DFT results

| formula | symmetry | system | measured | functional | remark | result |
|---|---|---|---|---|---|---|
| zircon-type LuVO4 | I41/amd | P substituting for O, 4.17% P | - | vdW-DF-cx | - | cell spin magnetic moment 1 μB; largest local spin magnetic moment μ_spin 0.656 μB |
| ordered LaNiGe0.5Si0.5 | P-6m2 | - | - | MACE-MPA-0 (machine-learned potential) | - | ΔE_f -0.72 eV per atom |
| ordered Ta0.5Nb0.5W2 | P-3m1 | (11-20) face, thickness t = 6.8 Å | - | optPBE-vdW | - | electron work function 4.84 eV |
| SrSnO3 | Imma | Mo substituting for Sn, 1 in 8 | - | r2SCAN | doubtful: two programs disagree under PBEsol | largest local spin magnetic moment μ_spin 1.230 μB |
| CaAsSe3 | P1 | strontium at the calcium position (next to 7 Se), with 16.7% strontium | - | HSE06 | - | theoretical maximum gap around the Fermi energy 1.940 eV; theoretical E_LUMO − E_HOMO 1.940 eV |
| selenium | - | film, in (001) orientation,, approximately 11 Å thick | - | rev-vdW-DF2 | - | electronic DOS in a window of about ±0.2 eV centered on the Fermi energy 0.359 states/eV per atom |
| Nb2Pd9In | P4/mmm | zinc at the palladium position (site 4 of 4), 1 in every 18 substituted | - | BLYP | - | electronic DOS in a window of about ±0.4 eV centered on the Fermi energy 0.838 states/eV per atom |
| MgZn2Se3 | I-4m2 | (100) face, thickness t = 6.1 Å | - | HSE03 | doubtful: it includes the strain energy of another functional's geometry | surface energy σ 0.43 J/m2 |
| NbRuRhAl | P4mm | (110) face, thickness t = 6.3 Å | - | r2SCAN+SOC | - | electronic DOS in a window of about ±0.2 eV centered on the Fermi energy 0.527 states/eV per atom |
| Ti4Nb3 | P21/m | neutral titanium-site vacancy (site 2 of 4), periodic cell with 28 atoms | - | r2SCAN+D3(BJ)-ATM | - | electronic DOS in a window of about ±0.4 eV centered on the Fermi energy 1.293 states/eV per atom |
| ramsdellite titanium dioxide | - | (100) face, thickness t = 14.1 Å | TiO2 (anatase, I41/amd): ionisation energy = 7.3 eV (valence band maximum relative to vacuum) | MS2 | - | E_vac − E_VBM 8.17 eV |
| Ca2CrPO7 | Cm | - | - | r2SCAN | doubtful: differences from other cells or methods may come from unequal k-meshes, smearings or other settings | largest local spin magnetic moment μ_spin 0.807 μB |
| TaBSe | R-3m | neutral Ta interstitial, 24-atom cell, from the pure elements | - | r2SCAN+rVV10+SOC | - | defect formation energy 3.56 eV |
| Zr2TiSi2 | P4/mbm | (100) face, thickness t = 10.2 Å | - | r2SCAN | - | surface energy σ 2.44 J/m2 |
| ScCoTiSi2 | C2/m | (010) face, thickness t = 3.9 Å | - | HSE06 | - | theoretical E_gap 0.00 eV |
| SrAgVO4 | P21/m | molybdenum at the vanadium position, 1 in every 4 substituted | - | PBEsol | - | energy of substitution 2.52 eV |
| ordered ZnS0.125Se0.875 | R3m | neutral zinc-site vacancy (site 8 of 8), supercell size: 48 atoms, reference: pure elements | - | HSE06 | doubtful: it includes the strain energy of another functional's geometry | defect formation energy 4.52 eV |
| CaNi4Au8 | C2/m | Pt substituting for Au (14-fold site), 1 in 16 | - | r2SCAN | - | unit cell dimension a 10.37 Å; unit-cell edge length b 8.987 Å; length of lattice vector c 5.209 Å; mean dopant-site bond length (CN = 14) 2.957 Å; volume change per atom -0.607 % |
| Ta3V3Si2 | R32 | - | - | rev-vdW-DF2 | - | atomic volume 14.8 Å³/atom |
| ilmenite-type calcium stannate | - | (10-11) face, thickness t = 9.1 Å | CaSnO3 (Pnma): ionisation energy = 8.305 eV (film, 12 nm, in situ UPS) | r2SCAN | - | E_vac − E_VBM 5.23 eV |
| α-cesium perrhenate | I41/amd | - | - | PBEsol | - | atomic volume 21.2 Å³/atom |
| CaLaCuSSe2 | Cmcm | neutral sulfur-site vacancy, supercell size: 36 atoms, reference: pure elements | - | HSE06 | doubtful: it includes the strain energy of another functional's geometry | defect formation energy 4.43 eV |
| brownmillerite dicalcium aluminate | - | palladium at the calcium position, 1 in every 8 substituted | - | r2SCAN | - | cell spin magnetic moment 2 μB; largest local spin magnetic moment μ_spin 1.303 μB |
| SrYCuSe3 | Cmcm | zinc at the copper position, 1 in every 6 substituted | - | r2SCAN | - | unit cell dimension a 4.080 Å; unit-cell edge length b 13.60 Å; length of lattice vector c 10.66 Å; mean dopant-site bond length (CN = 4) 2.454 Å; volume change per atom 0.540 % |